Computed values

[CHGNet 0.3.0 (machine-learned potential)] GeSi5 (P-3m1), +1% uniaxial strain along [0001]: average volume per atom = 21.0 Å^3/atom
[PBEsol] ordered Ni3Si0.5Ge0.5 (P4/mmm), +2% uniaxial strain along [100]: average volume per atom = 10.7 Å^3/atom
[CHGNet 0.3.0 (machine-learned potential)] Sr4Ag3Sn (Pmm2): average volume per atom = 33.4 Å^3/atom
[PET-OMat-S (machine-learned potential)] magnesium cadmium mercury sulfide (MgCdHg4S6) (Cm), -1.6% uniaxial strain along [100]: average volume per atom = 26.0 Å^3/atom
[TPSS] strontium aluminum oxide (SrAl2O4) (P21): average volume per atom = 14.0 Å^3/atom [lab value: volume = 13.71 Å³/atom (diffraction)]
[PBEsol] Zr4In2AlGa (Cmmm), -1% biaxial strain in the (001) plane: average volume per atom = 19.7 Å^3/atom
[HSE06] Ti6CrNi5 (Cmmm): average volume per atom = 13.5 Å^3/atom
[PBEsol] ordered SrMg0.25Zn0.75Ge (C2/c): average volume per atom = 24.4 Å^3/atom
[PBEsol] GaCo2Ir2Mn2Si (P-4m2), +1.5% biaxial strain in the (001) plane: average volume per atom = 12.4 Å^3/atom
[SevenNet-l3i5 (machine-learned potential)] Cu3SbS4 (Amm2), Imm2 order (remark: doubtful: a label or description may not fit the structure that was computed): average volume per atom = 19.3 Å^3/atom [lab value: Cu3SbS4 (I-42m): volume = 19.55 Å³/atom (diffraction)]
[PBEsol] intermetallic CoAuCu4 (Pmmm): average volume per atom = 12.2 Å^3/atom
[PBEsol] intermetallic Zr2Co2Ni (Immm), -1.6% biaxial strain in the (001) plane: average volume per atom = 14.4 Å^3/atom